NaOH (P21/m): calculated and measured properties

Volume: expt.: 10.98 Å³/atom (diffraction) | calculated: LDA 9.309 Å³/atom; PBE+D3(BJ) 9.944 Å³/atom; r²SCAN+rVV10 9.7 Å³/atom; PET-MAD-S 1.6+D3(BJ) (machine-learned potential) 9.577 Å³/atom